DFT results

Ga2Al5As2Sb5 (space group R3m), +1.2% uniaxial strain along [0001] / HSE06 / V/N: 27.6 Å³/atom
AuBC4N4 (space group P-43m) / r2SCAN / V/N: 18.3 Å³/atom
ordered Mg0.2Cd0.8S (space group I-4m2) / BEEF-vdW / V/N: 25.9 Å³/atom
Ti2CS (space group R3m) / OFR2 / V/N: 12.3 Å³/atom [experiment: Ti2CS (P63/mmc): volume 12.49 Å³/atom (diffraction)]